BLYP run on hexagonal HITi (P6_3/mmc, no. 194) (remark: doubtful: it includes the strain energy of another functional's geometry) finished: E_form = -0.12 eV per atom
Stillinger-Weber (force field) run on monoclinic CdSe3Zn2 (Cm, no. 8), ordered Cm structure finished: mean atomic volume = 24.3 Å^3/atom
GGA-PBE run on fluorite-type O2Sn finished: mean atomic volume = 11.4 Å^3/atom [experiment: O2Sn (P42/mnm): volume = 11.92 Å³/atom (diffraction)]
EAM (force field) run on rhombohedral Al2Cu3Ni2 (R3m, no. 160) (remark: doubtful: it relaxed to a cell whose proportions differ from the given one's by over 8%) finished: frequency of the lowest Γ-point optical mode (negative values denote imaginary frequencies) = 31.57 1/cm
EAM (force field) run on rhombohedral AlNi (R-3m, no. 166), +0.8% (0001) biaxial strain (remark: without LO-TO splitting) finished: highest optical phonon frequency at Γ = 370 1/cm
Tersoff (force field) run on cubic Ge5Si3 (P-43m, no. 215) finished: frequency of the lowest Γ-point optical mode (negative values denote imaginary frequencies) = 168.9 1/cm
GGA-PBE run on cubic Al2NiRu (Fm-3m, no. 225) finished: density = 6.921 g cm⁻³, average nearest-neighbor distance = 2.554 angstrom, lattice parameter a = 5.898 angstrom, mean Ni-site bond distance (CN = 8) = 2.554 angstrom
DFT-LDA run on rhombohedral C5Si4Sn (R3m, no. 160), -1% (10-10) biaxial strain (remark: doubtful: the gap is so narrow that the bands may be inverted) finished: conduction-band effective mass = 0.31 m₀
r²SCAN run on ZrGeTe4 (Cmc21) finished: calculated band gap Eg = 0.58 eV [experiment: band gap = 0.5 eV (photoresponse onset)]
GGA-PBE run on tetragonal HfNb2O8Zr (P-4m2, no. 115), +3% (001) biaxial strain, out-of-plane dimension fixed finished: average nearest-neighbor distance = 2.082 angstrom, shortest center-to-vertex distance in the Nb coordination polyhedron = 2.070 angstrom, distance from Nb to its farthest first-shell neighbor = 2.073 angstrom
DFT-LDA run on cubic CaClF (F-43m, no. 216) finished: mean atomic volume = 18.2 Å^3/atom [experiment: CaClF (P4/nmm): volume = 17.23 Å³/atom (diffraction)]
WC run on tetragonal As2BaHg2 (I4/mmm, no. 139) finished: calculated band gap Eg = 0.00 eV
r²SCAN run on tetragonal GeLuNbO8Si (I-4m2, no. 119) finished: εs = 15.5
PBE+U run on monoclinic Co4FeO8Sb (C2/m, no. 12) finished: E_form = -1.57 eV per atom
PET-OMat-S (machine-learned potential) run on hexagonal AgTe (P6_3/mmc, no. 194) finished: E_form = -0.02 eV per atom
r²SCAN run on NaBiTi2O6 (Cmm2), at 4 GPa (remark: doubtful: it includes the strain energy of another functional's geometry) finished: enthalpy difference with respect to the P4mm structure = 0.140 meV atom⁻¹
GGA-PBE run on Sb2STe2, sheet, -2.4% biaxial strain in its plane finished: E_vac − E_CBM = 4.15 eV
GGA-PBE run on tetragonal GeO8Si2Zr (I-4m2, no. 119) finished: conduction-band effective mass = 0.38 m₀
SevenNet-l3i5 (machine-learned potential) run on GeSiO4 (F-43m) (remark: without LO-TO splitting) finished: highest optical phonon frequency at Γ = 1111 1/cm
GW (G₀W₀@PBE) run on hexagonal Br2PPb2Rb (P-6m2, no. 187), -1% (0001) biaxial strain finished: calculated band gap Eg = 0.74 eV
rVV10 run on trigonal Al2NP (P-3m1, no. 164) finished: mean atomic volume = 12.2 Å^3/atom
GGA-PBEsol run on monoclinic CdH2O4Si (Pm, no. 6) finished: conduction-band effective mass = 0.34 m₀
revPBE run on rhombohedral Al2S3 (R3, no. 146) finished: mean atomic volume = 22.8 Å^3/atom
GGA-PBE run on rhombohedral InN2Sc (R-3m, no. 166) finished: conduction-band effective mass = 0.71 m₀
PBEsol+D3(BJ) run on cristobalite O2Si (P4_12_12, no. 92) finished: E_form = -2.88 eV per atom [experiment: formation enthalpy = -909.5 kJ/mol (α-cristobalite, 298 K)]
GGA-PBE run on ZnGeN2 (R3m) finished: incompressibility = 141 GPa
r2SCAN+rVV10 run on Mn2Fe2PtNi5 (P4mm), +1% uniaxial strain along [001], other dimensions held finished: total magnetic moment per atom = 1.75 μB/atom
GGA-PBE run on monoclinic AlBN2 (C2, no. 5) finished: average electronic part of the relative permittivity = 4.941, orientationally averaged refractive index in the long-wavelength limit = 2.223
GGA-PBEsol run on orthorhombic CuNi (Cmmm, no. 65) finished: E_form = 0.07 eV per atom
r2SCAN+rVV10 run on rhombohedral P2PbSn (R3m, no. 160), with the lattice vectors of PbSnAs2 finished: calculated band gap Eg = 0.44 eV
r2SCANh run on trigonal As2GaIn (P3m1, no. 156), -0.5% (0001) biaxial strain finished: calculated band gap Eg = 0.30 eV [experiment: unstrained Ga0.5In0.5As (alloy, F-43m): band gap = 0.81 eV]
Stillinger-Weber (force field) run on trigonal Cd2STe (P3m1, no. 156), -1% strain applied along the [11-20] axis finished: strain energy = 0.597 meV atom⁻¹, σ (uniaxial, tension positive) = -0.656 GPa